| formula | symmetry | case | functional | remark | result | experiment |
|---|---|---|---|---|---|---|
| GaSSeTl | R3m, #160 | - | DFT-PBEsol | without LO-TO splitting | highest-frequency Γ mode without LO–TO splitting 248 cm-1 | - |
| L10 ZnPd | P4/mmm | - | DFT-PBE | doubtful | density ρ 9.859 g/cm^3 | - |
| manganese germanium nitride | P3m1, #156 | +1% biaxial strain in the (0001) plane | DFT (LDA) | not the ground state | net magnetization 0.57 μB per atom | - |
| Ga | Cmce | -3.6% biaxial strain in the (001) plane | SevenNet-0 (machine-learned potential) | doubtful: it relaxed to a cell whose proportions differ from the given one's by over 8% | volume 20.0 A^3/atom | unstrained Ga (Cmce): volume = 19.47 Å³/atom (diffraction) |
| Mn2FePtNi12 | Pmmm | - | DFT (LDA) | - | D(E) averaged from about 0.4 eV below to about 0.4 eV above E_F 1.197 states/eV per atom; spin polarization around the Fermi energy -19.85 %; highest spin magnetic moment among all atomic sites 2.980 Bohr magnetons | - |
| NiSi4V3 | R3, #146 | - | PET-OMat-S (machine-learned potential) | - | G_H 78.82 GPa; modulus of elasticity (Hill average) 204.5 GPa; C11 280.4 GPa; C12 116.0 GPa; C13 115.5 GPa; C33 257.4 GPa | - |
| ordered Sn0.3Si0.7 | I-4m2, #119 | - | PET-OMat-S (machine-learned potential) | - | volume 24.5 A^3/atom | - |
| ordered Ga0.5Al0.5As | Ima2, #46 | - | GFN1-xTB (tight binding) | - | volume 22.8 A^3/atom | - |